* SnSSe in No. 12, -2.25% [010] uniaxial strain: LDA calculated band gap 0.53 eV [measured: SnSSe (alloy, P-3m1): band gap 1.59 eV (nanostructure, diffuse reflectance)]
* GaAlN2 in Pmn21: PBE0@PBE calculated band gap 4.94 eV
* InB2N3 in No. 36, +0.75% (100) biaxial strain: PBE0@PBE calculated band gap 2.54 eV
* CsAuSe in No. 63, +1.2% [100] uniaxial strain: PW91 calculated band gap 1.69 eV
* Mg3SSe2 in No. 187: HSE06@PBE calculated band gap 2.68 eV
* InAl4BN6 in P3m1: PBE calculated band gap 1.26 eV
* TiV2NbO8 in No. 47: PBE calculated band gap 0.00 eV
* ZnSnN2 in No. 166, using the ZnGeN2 cell parameters: PBEsol calculated band gap 1.29 eV
* CoNiSi2 in No. 4, +2% [001] uniaxial strain: PBE calculated band gap 0.00 eV
* Si2VMo2N5 in No. 160, -1.5% [0001] uniaxial strain: PBEsol calculated band gap 0.00 eV
* NbWCo4 in No. 187, +1.2% [0001]/[1-100] shear strain: PBEsol calculated band gap 0.00 eV
* Ti2VSnSe8 in No. 164: LDA calculated band gap 0.00 eV